DFT results

Crystal & Symmetry & System & Theory & Remark & Result & measured \\
\hline
tetragonal Al2RuNi & P4/mmm, #123 & - & r²SCAN & - & density of states within about 0.2 eV of the Fermi level 0.329 states/eV per atom; mean Fermi velocity 5.562 10⁵ m/s & - \\
NbSiAs & P4/nmm & +2% biaxial strain in the (001) plane, other dimensions held & GGA-PBE & - & density of states within about 0.2 eV of the Fermi level 0.274 states/eV per atom; energy relative to the unstrained cell 14.53 meV/atom; mean in-plane stress, positive in tension 6.700 GPa & - \\
CuAl & Pmmn & - & GGA-PBE & - & density of states within about 0.2 eV of the Fermi level 0.266 states/eV per atom; mean Fermi velocity 8.229 10⁵ m/s & - \\
SnGe & F-43m & +1.5% biaxial strain in the (001) plane & SCAN & - & density of states within about 0.2 eV of the Fermi level 0.042 states/eV per atom & - \\
potarite (HgPd) & P4/mmm, #123 & - & AM05 & - & density of states within about 0.2 eV of the Fermi level 0.289 states/eV per atom; mean Fermi velocity 9.534 10⁵ m/s & - \\
tetragonal Ti4CN2 & I4/mmm, #139 & on the lattice of Hf4CN2 & GGA-PBEsol & - & density of states within about 0.2 eV of the Fermi level 0.731 states/eV per atom & - \\
fcc Hf & - & - & GGA-PBEsol & - & density of states within about 0.2 eV of the Fermi level 1.425 states/eV per atom; mean Fermi velocity 4.776 10⁵ m/s; shear modulus (Hill average) 47.50 GPa; Young's modulus (Hill average) 124.5 GPa; elastic constant C11 148.0 GPa; elastic constant C12 90.32 GPa & Hf (hcp, P63/mmc): shear modulus 56 GPa; Hf (hexagonal, P63/mmc): Young's modulus 138 GPa (298 K) \\
TiZrC2 & I41/amd & - & r²SCAN & - & density of states within about 0.2 eV of the Fermi level 0.131 states/eV per atom; shear modulus (Hill average) 171.0 GPa; Young's modulus (Hill average) 414.4 GPa; elastic constant C11 475.0 GPa; elastic constant C12 115.6 GPa; elastic constant C13 120.8 GPa & - \\
ScZnSb & F-43m & - & GGA-PBEsol & - & density of states within about 0.2 eV of the Fermi level 0.742 states/eV per atom; mean Fermi velocity 4.820 10⁵ m/s & - \\
hexagonal AuRu & P-6m2, #187 & - & DFT-LDA & - & density of states within about 0.2 eV of the Fermi level 1.454 states/eV per atom; mean Fermi velocity 3.373 10⁵ m/s & - \\
hexagonal Ti & P6/mmm, #191 & - & revPBE & - & density of states within about 0.2 eV of the Fermi level 0.929 states/eV per atom; mean Fermi velocity 2.334 10⁵ m/s & - \\
tetragonal AuHf2 & I4/mmm, #139 & +1.6% biaxial strain in the (001) plane & GGA-PBEsol & - & density of states within about 0.2 eV of the Fermi level 0.396 states/eV per atom; mean Fermi velocity 4.447 10⁵ m/s; Drude plasma energy (mean over directions) 3.551 eV; Drude plasma energy (in the basal plane) 3.691 eV; Drude plasma energy (along c) 3.255 eV; resistivity times mean free path, ρλ (mean over directions) 20.75 10⁻¹⁶ Ω m² & - \\
tetragonal AlCuAgTi & P4mm, #99 & - & GGA-PBE & - & density of states within about 0.2 eV of the Fermi level 0.715 states/eV per atom; mean Fermi velocity 3.731 10⁵ m/s & - \\
B1 YAs & - & - & GGA-PBE & - & density of states within about 0.2 eV of the Fermi level 0.113 states/eV per atom; Drude plasma energy (mean over directions) 2.469 eV; resistivity times mean free path, ρλ (mean over directions) 58.14 10⁻¹⁶ Ω m² & - \\
hcp Cd & P63/mmc, #194 & - & GGA-PBEsol & doubtful & density of states within about 0.2 eV of the Fermi level 0.221 states/eV per atom & - \\
Au & - & at 3 GPa & GGA-PBEsol & - & density of states within about 0.2 eV of the Fermi level 0.281 states/eV per atom; mean Fermi velocity 13.43 10⁵ m/s; shear modulus (Hill average) 26.80 GPa; Young's modulus (Hill average) 76.82 GPa; elastic constant C11 211.5 GPa; elastic constant C12 182.4 GPa & Au (Fm-3m) at ambient pressure: shear modulus 28.5 GPa (polycrystal, hard-drawn), Young's modulus 77 GPa (298 K, commercially pure), C12 163 GPa (single crystal, 300 K); Au (fcc, Fm-3m) at ambient pressure: C11 186 GPa (single crystal, 298 K) \\
A15 GaNb3 & - & - & GGA-PBEsol & - & density of states within about 0.2 eV of the Fermi level 1.441 states/eV per atom & - \\
CoAgAl3 & P3m1 & - & GGA-PBE & - & density of states within about 0.2 eV of the Fermi level 0.265 states/eV per atom & - \\
fluorite-type CoSi2 & Fm-3m & at 20 GPa & GGA-PBE & - & density of states within about 0.2 eV of the Fermi level 0.314 states/eV per atom; mean Fermi velocity 7.884 10⁵ m/s & - \\
antiperovskite CdNi3N & - & - & GGA-PBE & - & density of states within about 0.2 eV of the Fermi level 0.633 states/eV per atom & - \\
tetragonal Al2TaTi & P4/mmm, #123 & - & GGA-PBE & - & density of states within about 0.2 eV of the Fermi level 0.679 states/eV per atom; mean Fermi velocity 4.036 10⁵ m/s & - \\
trigonal NbTaCN & P3m1, #156 & - & GGA-PBEsol & - & density of states within about 0.2 eV of the Fermi level 0.484 states/eV per atom; mean Fermi velocity 4.187 10⁵ m/s; shear modulus (Hill average) 210.2 GPa; Young's modulus (Hill average) 517.1 GPa; elastic constant C11 556.7 GPa; elastic constant C12 151.0 GPa & - \\
tetragonal Ge3C & P-4m2, #115 & - & r²SCAN & - & density of states within about 0.2 eV of the Fermi level 0.060 states/eV per atom & - \\
famatinite Cu3SbS4 & - & - & GGA-PBEsol & - & density of states within about 0.2 eV of the Fermi level 0.265 states/eV per atom & - \\